Computed values

1. HfTi3O8 (C2/m): DFT-HSE06 calculated band gap 3.42 eV
2. cubic BaTiO3 (Pm-3m), +0.8% biaxial strain in the (001) plane: rigid-ion Morse (force field) energy relative to the unstrained cell 1.038 meV/atom, mean in-plane stress, positive in tension 1.603 GPa
3. TaSi2C3 (Cm, no. 8): PET-OMat-S (machine-learned potential) lowest optical phonon at the zone centre (negative if imaginary) -41.85 cm⁻¹
4. Mn2PtNi (Pmmm, no. 47), ε_biax = +1.5% in the (001) plane: DFT (LDA) (remark: doubtful) density of states within about 0.2 eV of the Fermi level 1.341 states/eV per atom, mean Fermi velocity 2.135 10⁵ m/s, energy relative to the unstrained cell 8.837 meV/atom, mean in-plane stress, positive in tension 8.361 GPa
5. Ge2SbInTe5 (P3m1, no. 156): rVV10 volume 31.3 Å³/atom
6. K2TaNbO6 (Pm, no. 6), ε_biax = -0.75% in the (001) plane: PET-MAD-S 1.6 (machine-learned potential) energy relative to the unstrained cell 0.978 meV/atom, mean in-plane stress, positive in tension -1.648 GPa
7. P2O3 (Fd-3m): HSE06@PBE calculated band gap 5.45 eV
8. LaCrGe3 (P6_3/mmc, no. 194), ε_biax = +1.5% in the (11-20) plane: DFT-PBE volume 19.7 Å³/atom; vs experiment: unstrained LaCrGe3 (P63/mmc): volume 19.20 Å³/atom (295 K, diffraction)
9. MoWSe4 (P-3m1): GFN1-xTB (tight binding) volume 19.3 Å³/atom
10. Ti2S3O (Amm2, no. 38): DFT (LDA) volume 15.7 Å³/atom
11. InGaPSb (P3m1, no. 156): PW91 (remark: doubtful) mean Fermi velocity 3.536 10⁵ m/s
12. TaTi5C4Si2 (P-3m1, no. 164): PET-OMat-S (machine-learned potential) lowest optical phonon at the zone centre (negative if imaginary) 73.16 cm⁻¹